We ran PBEsol on MnCuAs (Pmm2, no. 25) and found that its formation energy is -0.02 eV/atom.
When InB3N4 (Imm2) is calculated with SevenNet-0 (machine-learned potential) (remark: doubtful: it includes the strain energy of another functional's geometry), the formation energy is -0.18 eV/atom.
When Hf4PtZn (C2/m, no. 12) is calculated with PBEsol, the formation energy is -0.57 eV/atom.
When Ruddlesden-Popper Ba3Zr2S7 (I4/mmm, no. 139) is calculated with r²SCAN, the formation energy is -2.21 eV/atom.
When In2AlP3 (P3m1, no. 156) is calculated with PBE (remark: doubtful: it includes the strain energy of another functional's geometry), the formation energy is -0.35 eV/atom.
When HFeSe2 (Cmcm) is calculated with LDA (remark: doubtful), the formation energy is -0.12 eV/atom.
When ordered Sn0.5Ge0.5 (P6_3/mmc, no. 194) is calculated with LDA, the formation energy is 0.16 eV/atom.
We ran PBEsol on ordered Ga0.8Al0.2P (R3m, no. 160) and found that its formation energy is -0.44 eV/atom.
We ran MACE-MPA-0 (machine-learned potential) on Ba2HfPbO6 (P4/mmm, no. 123) and found that its formation energy is -2.67 eV/atom.
When SrC2N2Se2 (C2/c, no. 15) is calculated with PET-OMAD-S (machine-learned potential), the formation energy is -0.31 eV/atom.
When cotunnite-type ZrO2 is calculated with optB88-vdW (remark: doubtful: it includes the strain energy of another functional's geometry), the formation energy is -3.72 eV/atom. Measurements on ZrO2 (phase not stated) find a formation enthalpy of -258.2 kcal/mol (298 K).
When HfGeSiO6 (P2, no. 3) is calculated with PBEsol, the formation energy is -2.48 eV/atom.
We ran PBE on Pb3HfTi2O9 (Cmmm) (remark: doubtful: it includes the strain energy of another functional's geometry) and found that its formation energy is -2.39 eV/atom.
We ran PBE+D3(BJ) on ordered CaTe0.5Se0.5 (P4mm, no. 99) (P4mm configuration, 50% heteroatomic pairs) and found that its formation energy is -1.91 eV/atom.
We ran PBEsol+D3(BJ) on ordered HfSe0.75S1.25 (P3m1, no. 156) and found that its formation energy is -1.56 eV/atom.
We ran PET-OMAD-S (machine-learned potential) on K3P (P6_3/mmc, no. 194) and found that its formation energy is -0.22 eV/atom.
We ran MACE-MPA-0 (machine-learned potential) on CoCu3 (P-6m2) and found that its formation energy is 0.08 eV/atom.
When ZrMoSi2 (R-3m, no. 166) is calculated with LDA, the formation energy is -0.30 eV/atom.
We ran r²SCAN on AuCu3Sn4 (C2/m, no. 12) (remark: doubtful: it includes the strain energy of another functional's geometry) and found that its formation energy is -0.02 eV/atom.
When LaBi3 (Pm-3m) is calculated with PBEsol, the formation energy is -0.61 eV/atom.
We ran LDA on Cr2Te3 (R-3, no. 148) and found that its formation energy is -0.04 eV/atom.
We ran r2SCAN+SOC on TiTa (Cmmm, no. 65) and found that its formation energy is 0.07 eV/atom.
When CrPS4 (C2/m, no. 12) (magnetic ordering: ferromagnetic) is calculated with optB88-vdW, the formation energy is -0.64 eV/atom.
We ran r2SCAN+rVV10 on Pb4SSeTe2 (Pm) and found that its formation energy is -0.57 eV/atom.
We ran PET-OMAD-S (machine-learned potential) on Y3Sc4N7 (C2/m, no. 12) (C2/m configuration, 48% heteroatomic pairs) and found that its formation energy is -1.95 eV/atom.
When CoFe (Cmmm, no. 65) is calculated with LDA, the formation energy is 0.06 eV/atom.
We ran PBE+D3(BJ) on In2TeSe (R3m) and found that its formation energy is -0.36 eV/atom.
We ran LDA on Fe2CoNi2 (R-3m, no. 166) (remark: doubtful: it includes the strain energy of another functional's geometry) and found that its formation energy is 0.04 eV/atom.
We ran PET-OMat-S (machine-learned potential) on PdSn4 (Ccce, no. 68) and found that its formation energy is -0.24 eV/atom. In experiments on it, the formation enthalpy is -135 kJ/mol.
We ran PBEsol+D3 on In2NP (Cm, no. 8) and found that its formation energy is -0.05 eV/atom.
When AuCu2 (I4/mmm, no. 139) is calculated with PBEsol, the formation energy is -0.03 eV/atom.
When Li2HgV3O8 (P-1, no. 2) is calculated with PBE+U, the formation energy is -2.02 eV/atom.